| compound | symmetry | experimental value | functional | remark | result |
|---|---|---|---|---|---|
| CrB(010) [Cmcm] on top of ZnSe(110) [F-43m] | - | - | r2SCAN+rVV10 with HSE06 band edges | this method failed a lab check: a barrier's change between two metals on one substrate | φBn 0.671 eV; φBp 1.67 eV |
| BiVO4(010) [C2/c]/ZrO2(100) [Pca2_1] heterointerface | - | - | r2SCAN+rVV10 with HSE06 band edges | - | valence band step from ZrO2 to BiVO4 0.610 eV; conduction band step from ZrO2 to BiVO4 -1.75 eV |
| junction between GaSb and Al0.9375In0.0625As (substrate: AlAs0.55Sb0.45(110)) | - | - | HSE06 with spin–orbit coupling | - | conduction band step from GaSb to Al0.9375In0.0625As 0.0808 eV; valence band step from Al0.9375In0.0625As to GaSb 1.31 eV; calculated band gap of GaSb 0.397 eV; calculated band gap of Al0.9375In0.0625As 1.79 eV |
| ZnO(11-20) [P6_3mc]/HfZrO4(10-2) [P2_1] [ferroelectric hafnia (210)] | - | - | r2SCAN+rVV10 | - | W_sep 1.56 J/m^2; shortest film–substrate distance 1.95 Å; interfacial dipole 0.177 eV |
| NbC(100) [Fm-3m]/LaSb(100) [Fm-3m] | - | - | r2SCAN+rVV10 | - | W_sep 1.12 J/m^2; shortest film–substrate distance 2.76 Å; ΔΦ (NbC relative to LaSb) -0.115 eV |
| Ca8TeS7 | Fm-3m | - | r2SCAN | - | epitaxial strain on GaAs(001) (best simple symmetry-preserving lattice match) 2.1 % |
| TiO2(100) [P4_2/mnm]/PbZrO3(011) [Pbam] | - | - | r2SCAN+rVV10 | - | W_sep 1.00 J/m^2; shortest film–substrate distance 1.75 Å; interfacial dipole 0.905 eV |
| interface between CoSi2 and BP(001) | - | - | r2SCAN | - | areal energy density of the interface 1.45 J/m^2 |
| InSb(110) [F-43m]/NaI(110) [Fm-3m], lattice match 3 | - | - | r2SCAN+rVV10 | - | W_sep 0.502 J/m^2; shortest film–substrate distance 3.09 Å; interfacial dipole 0.635 eV |
| In4GaN5 | Cmc21 | Ga0.2In0.8N (alloy, P63mc): band gap = 0.98 eV (film, 10 K, photoluminescence) | HSE06 | - | calculated direct gap Eg^dir 1.05 eV; bandgap calculated with spin–orbit coupling (SOC) 1.05 eV |
| junction between In0.3125Ga0.6875As0.0625Sb0.9375 and Al0.875Ga0.125As0.0625Sb0.9375 (substrate: GaSb(001)) | - | - | HSE06 with spin–orbit coupling | - | conduction band step from In0.3125Ga0.6875As0.0625Sb0.9375 to Al0.875Ga0.125As0.0625Sb0.9375 0.624 eV; valence band step from Al0.875Ga0.125As0.0625Sb0.9375 to In0.3125Ga0.6875As0.0625Sb0.9375 0.508 eV; calculated band gap of In0.3125Ga0.6875As0.0625Sb0.9375 0.311 eV; calculated band gap of Al0.875Ga0.125As0.0625Sb0.9375 1.44 eV |
| C(0001) [P6_3/mmc]/NaCl(100) [Fm-3m] | - | - | r2SCAN+rVV10 | this method failed a lab check: work of separation | W_sep 0.247 J/m^2 |
| MgF2(101) [P4_2/mnm]/As2SO6(001) [P2_12_12] | - | - | r2SCAN+rVV10 | - | W_sep 0.501 J/m^2; shortest film–substrate distance 2.15 Å; interfacial dipole 0.416 eV |
| Fm-3m Pd(111) on Pm-3m ScPt3(111) | - | - | r2SCAN+rVV10 | - | W_sep 4.19 J/m^2; shortest film–substrate distance 2.75 Å; ΔΦ (Pd relative to ScPt3) 0.350 eV |
| Ta(110) bonded to MgF2(101) | - | - | r2SCAN+rVV10 | this method failed a lab check: a work of adhesion's change between two substrates | W_sep 0.800 J/m^2; W_adh (upper limit 2 × metal surface energy) 0.804 J/m^2; angle of contact 136 degrees |
| GaP(111)B [F-43m]/ZnS(0001)A [P6_3mc] [4H polytype] | - | - | r2SCAN+rVV10 | - | W_sep 2.61 J/m^2; shortest film–substrate distance 2.34 Å; interfacial dipole -0.562 eV |
| Fd-3m La2Zr2O7(110) on F-43m BN(110) | - | - | r2SCAN+rVV10 with HSE06 band edges | - | valence band step from BN to La2Zr2O7 -0.906 eV; conduction band step from BN to La2Zr2O7 -1.15 eV |
| AlF3(01-12) [R-3c]/InGaZnO4(11-20) [R3m] | - | - | r2SCAN+rVV10 | - | W_sep 0.849 J/m^2; shortest film–substrate distance 1.79 Å; interfacial dipole 2.30 eV |
| Fm-3m NaI(110) on F-43m ScAuSn(110), fit 2 | - | - | r2SCAN+rVV10 with HSE06 band edges | - | valence band step from ScAuSn to NaI -3.42 eV; conduction band step from ScAuSn to NaI 0.897 eV |
| interface between Mg and Ge(111) | - | - | r2SCAN with HSE06 band edges | - | φBn 0.526 eV; φBp 0.126 eV |
| Fm-3m CaO(100) on Pnma Ca2GeO4(100) | - | - | r2SCAN+rVV10 with HSE06 band edges | - | valence band step from Ca2GeO4 to CaO 1.05 eV; conduction band step from Ca2GeO4 to CaO 0.906 eV |
| YHfZr7Al3 | Amm2 | - | r2SCAN | - | D_calc 6.38 g/cm3; energy above the convex hull of competing phases 54 meV per atom; cohesive energy (E_coh) 5.35 eV per atom; total density of states (TDOS) at EF 0.89 per eV per atom |
| Pnnm OsP2(101) on Cmce Ba2PdF6(100) | - | - | r2SCAN+rVV10 with HSE06 band edges | - | valence band step from Ba2PdF6 to OsP2 2.30 eV; conduction band step from Ba2PdF6 to OsP2 -0.343 eV |
| V8N(100) [P4_2/mnm] on top of IrAs3(100) [Im-3] | - | - | r2SCAN+rVV10 with HSE06 band edges | this method failed a lab check: a barrier's change between two metals on one substrate | φBn 0.706 eV; φBp 0.0221 eV |